DFT results

cubic OsGe in P2₁3 | HSE06 | heat of formation -0.02 eV/atom
D019 Fe₃Ga, +1.6% equibiaxial strain in (101̄0) | WC | electronic density of states near the Fermi level (within about 0.2 eV) 0.768 states/eV per atom | spin polarization ratio near the Fermi energy 2.72 % | largest local magnetic moment (spin contribution) 2.205 Bohr magnetons; vs observed: unstrained Fe3Ga (Fm-3m): ordered moment = 2.5 μB (for Fe)
trigonal LaH₂I in P3̄m1 | vdW-DF3-opt2 | electron effective mass 0.98 m_0
orthorhombic Rb₄HCl₃ in Cmmm | PBEsol | heat of formation -1.53 eV/atom
tetragonal MoIr in P4/mmm | PET-MAD-S 1.6 (machine-learned potential) | heat of formation -0.26 eV/atom
tetragonal Zr₃ScAg₄ in I4mm | HISS+SOC | calculated VBM–CBM gap 0.00 eV
tetragonal Ti₂Ni in I4/mmm | PBEsol | electronic density of states near the Fermi level (within about 0.2 eV) 0.762 states/eV per atom | avg. Fermi velocity vF 3.392 10⁵ m/s
trigonal SrInP in P3m1, using the SrInAs cell parameters | PBEsol (remark: doubtful) | direction-averaged optical dielectric constant 13.29 | n∞ (orientational average) 3.645
monoclinic V₄Cr₂N₃ in C2 | PET-OMat-S (machine-learned potential) (remark: without LO-TO splitting) | ω_max(Γ) 681 cm^-1
triclinic CuAgZnSiSTe₃ in P1 | HSE06 | calculated density 5.421 g/cm^3 | nearest-neighbor distance averaged over all atoms 2.405 Å | cell length a 5.868 Å | unit cell dimension b 5.910 Å | unit cell dimension c 7.237 Å | average distance from Cu to its 4 nearest neighbors 2.533 Å
tetragonal Mn₃Pb in P4mm | r2SCAN | heat of formation 0.13 eV/atom
ZrO2 in P42/nmc, +1.5% shear strain between [100] and [001] | PBEsol | total energy per atom referenced to zero strain 0.262 meV atom⁻¹ | shear stress τ 0.505 GPa
tetragonal Au₂AgZn in P4/mmm | HSE03 | electronic density of states near the Fermi level (within about 0.2 eV) 0.252 states/eV per atom | avg. Fermi velocity vF 10.92 10⁵ m/s
rhombohedral ZrSHCl in R3m, uniaxial strain ∥ [11̄00]: +2.4% | rVV10 | cell volume per atom 17.5 A^3/atom
hexagonal Mo₂GaC in P6̄m2 | HSE06 (remark: doubtful: it includes the strain energy of another functional's geometry) | heat of formation -0.06 eV/atom
tetragonal BeCu₂PbTe₄ in I4̄ | PBEsol | B0 53 GPa
hexagonal Sc₃CoAl₃Si₂ in P6̄2m | MACE-MPA-0 (machine-learned potential) | B0 111 GPa
trigonal AgSnGaF₆ in P312, at 5 GPa | LDA | calculated VBM–CBM gap 2.41 eV
rhombohedral Cs₂RbMg₃H₉ in R3̄m, uniaxial strain ∥ [112̄0]: -2% | SG4 | total energy per atom referenced to zero strain 1.053 meV atom⁻¹ | uniaxial stress (tension positive) -0.997 GPa
triclinic Sr₂WCO₆ in P1̄ | HSE06 (remark: doubtful) | electron effective mass 0.39 m_0
monoclinic InAl₂PAs₂ in Cm | HISS | calculated smallest valence-to-conduction band gap at the same k-point 2.235 eV
tetragonal CaAgSbO₄ in I4̄ | RPA@r2SCAN (remark: doubtful: it includes the strain energy of another functional's geometry) | heat of formation -1.58 eV/atom
monoclinic KRbSrCd₂S₄ in Cm | r2SCAN+D3(BJ)-ATM | direction-averaged optical dielectric constant 4.067 | n∞ (orientational average) 2.017
orthorhombic Ca₆SiGeO₂ in Imm2 | PBEsol | S-wave velocity of the polycrystalline material 3.080 km/s | Debye temperature derived from elastic moduli 375.5 K